| crystal | space group | system | method | result | measured |
|---|---|---|---|---|---|
| tetragonal CeFeGe3 | I4mm | uniaxial strain ε = -1% along [001] | r²SCAN | lowest optical phonon frequency at Γ (imaginary shown as negative) 102.9 cm⁻¹ | - |
| SrNiZnGa | R3m | on the lattice of SrAgZnGa | r²SCAN | lowest optical phonon frequency at Γ (imaginary shown as negative) 55.88 cm⁻¹ | - |
| In3GaSe3S | Cm | - | HSE06+D3(BJ) | lowest optical phonon frequency at Γ (imaginary shown as negative) 45.45 cm⁻¹ | - |
| cubic TiV4W | F-43m | -1% (001) biaxial strain | GGA-PBEsol | lowest optical phonon frequency at Γ (imaginary shown as negative) 156.3 cm⁻¹ | - |
| HfZrO4 | C2/m | - | GGA-PBEsol | lowest optical phonon frequency at Γ (imaginary shown as negative) 69.66 cm⁻¹ | - |
| cubic MgTlF3 | Pm-3m | - | GGA-PBEsol | lowest optical phonon frequency at Γ (imaginary shown as negative) 92.15 cm⁻¹; mean electronic dielectric constant ε∞ 3.271; polarization-averaged long-wavelength refractive index 1.809; optical birefringence (extraordinary minus ordinary) 0.000 | - |
| tetragonal Sn3GeO8 | P-4m2 | (110) biaxial strain, ε∥ = +2%, ε⊥ = 0 | r²SCAN+D3(BJ)-ATM | lowest optical phonon frequency at Γ (imaginary shown as negative) 47.83 cm⁻¹; mean electronic dielectric constant ε∞ 3.933; polarization-averaged long-wavelength refractive index 1.983 | - |
| monoclinic Mg3Zn2O5 | C2/m | - | GGA-PBEsol | lowest optical phonon frequency at Γ (imaginary shown as negative) 134.3 cm⁻¹ | - |
| monoclinic CdHgZn2Te4 | Cm | uniaxial strain ε = +1% along [100] | r²SCAN | lowest optical phonon frequency at Γ (imaginary shown as negative) 24.70 cm⁻¹ | - |
| trigonal Zn2SeTe | P3m1 | under 2 GPa pressure | PET-MAD-S 1.6+D3(BJ) (machine-learned potential) | lowest optical phonon frequency at Γ (imaginary shown as negative) 28.96 cm⁻¹ | - |
| trigonal Cd6S2Se3Te | P3m1 | - | GGA-PBEsol | lowest optical phonon frequency at Γ (imaginary shown as negative) 19.75 cm⁻¹; average lattice thermal conductivity at 300 K 3.861 W m-1 K-1; lattice thermal conductivity κ⊥ (normal to c) at 300 K 4.195 W m-1 K-1; directionally averaged lattice thermal conductivity at 300 K without isotope scattering 3.923 W m-1 K-1 | - |
| hexagonal AgF | P6_3/mmc | - | PET-OMat-S (machine-learned potential) | lowest optical phonon frequency at Γ (imaginary shown as negative) 49.29 cm⁻¹ | - |
| tetragonal Mg2Zn3Te5 | I-4m2 | uniaxial strain ε = -0.75% along [110] | GGA-PBEsol | lowest optical phonon frequency at Γ (imaginary shown as negative) 31.19 cm⁻¹; mean electronic dielectric constant ε∞ 7.514; polarization-averaged long-wavelength refractive index 2.741 | - |
| Sn2SiGeO8 | I-4m2 | - | SevenNet-0 (machine-learned potential) | lowest optical phonon frequency at Γ (imaginary shown as negative) 114.5 cm⁻¹ | - |
| rhombohedral YAuO2 | R-3m | - | GGA-PBEsol | lowest optical phonon frequency at Γ (imaginary shown as negative) 95.07 cm⁻¹; mean electronic dielectric constant ε∞ 5.738; polarization-averaged long-wavelength refractive index 2.395; optical birefringence (extraordinary minus ordinary) -0.146 | - |
| monoclinic Pt4Au | C2/m | - | r²SCAN | lowest optical phonon frequency at Γ (imaginary shown as negative) 30.66 cm⁻¹ | - |
| YRuO3 | Pnma | - | GGA-PBEsol | lowest optical phonon frequency at Γ (imaginary shown as negative) 80.11 cm⁻¹ | - |
| rhombohedral In2Al5P3As4 | R3m | - | SevenNet-0 (machine-learned potential) | lowest optical phonon frequency at Γ (imaginary shown as negative) 27.53 cm⁻¹ | - |
| trigonal RuCu3Ni2 | P3m1 | - | PET-OMat-S (machine-learned potential) | lowest optical phonon frequency at Γ (imaginary shown as negative) 57.89 cm⁻¹ | - |
| tetragonal In5As4Sb | I-4 | - | GFN1-xTB (tight binding) | lowest optical phonon frequency at Γ (imaginary shown as negative) 23.77 cm⁻¹ | - |
| hexagonal CaAlBiO | P6_3mc | - | SOGGA11 | lowest optical phonon frequency at Γ (imaginary shown as negative) 37.45 cm⁻¹ | - |
| tetragonal Li2LaAlO4 | I-42m | - | GGA-PBEsol | lowest optical phonon frequency at Γ (imaginary shown as negative) 179.1 cm⁻¹; mean electronic dielectric constant ε∞ 3.844; average lattice thermal conductivity at 300 K 5.415 W m-1 K-1; lattice thermal conductivity κ⊥ (normal to c) at 300 K 5.901 W m-1 K-1; lattice thermal conductivity in the c direction at 300 K 4.442 W m-1 K-1; directionally averaged lattice thermal conductivity at 300 K without isotope scattering 5.442 W m-1 K-1 | - |
| tetragonal Ga2Se3 | I4_1md | -1.2% (001) biaxial strain | GGA-PBEsol | lowest optical phonon frequency at Γ (imaginary shown as negative) 43.87 cm⁻¹; mean electronic dielectric constant ε∞ 6.356; polarization-averaged long-wavelength refractive index 2.521; optical birefringence (extraordinary minus ordinary) -0.093 | unstrained Ga2Se3 (F-43m): refractive index = 2.7 (Wemple-DiDomenico fit to the index from reflectance below the gap); unstrained Ga2Se3 (phase not stated): electronic permittivity = 8.9 |
| rhombohedral CsRbSrTe2O8 | R3m | - | r²SCAN+D3(BJ) | lowest optical phonon frequency at Γ (imaginary shown as negative) -66.33 cm⁻¹; mean electronic dielectric constant ε∞ 2.911; polarization-averaged long-wavelength refractive index 1.706; optical birefringence (extraordinary minus ordinary) -0.016 | - |
| hexagonal CePdBi | P6_3/mmc | - | PET-OMat-S (machine-learned potential) | lowest optical phonon frequency at Γ (imaginary shown as negative) -41.96 cm⁻¹ | - |
| D03 Fe3Ga | Fm-3m | at 6 GPa | GGA-PBEsol | lowest optical phonon frequency at Γ (imaginary shown as negative) 226.5 cm⁻¹ | - |
| tetragonal Sc2CoIn | P4/mmm | (100) biaxial strain, ε∥ = -1.5%, ε⊥ = 0 | PET-OMat-S (machine-learned potential) | lowest optical phonon frequency at Γ (imaginary shown as negative) 111.4 cm⁻¹ | - |
| HgTe | F-43m | +1.2% biaxial strain in the (001) plane | WC | lowest optical phonon frequency at Γ (imaginary shown as negative) 120.4 cm⁻¹ | - |
| β-Si3N4 | - | - | r²SCAN | lowest optical phonon frequency at Γ (imaginary shown as negative) 185.0 cm⁻¹; mean electronic dielectric constant ε∞ 4.005; polarization-averaged long-wavelength refractive index 2.001; optical birefringence (extraordinary minus ordinary) 0.021 | electronic permittivity = 4, refractive index = 2.05 (β, at 589 nm, in the basal plane) |
| cubic NdNi4Ag | F-43m | - | GGA-PBEsol | lowest optical phonon frequency at Γ (imaginary shown as negative) 120.7 cm⁻¹ | - |
| rhombohedral TaO | R-3m | under 4 GPa pressure | HSE | lowest optical phonon frequency at Γ (imaginary shown as negative) 212.7 cm⁻¹ | - |
| orthorhombic HfTaNbC3 | Imm2 | - | GGA-PBEsol | lowest optical phonon frequency at Γ (imaginary shown as negative) 141.7 cm⁻¹ | - |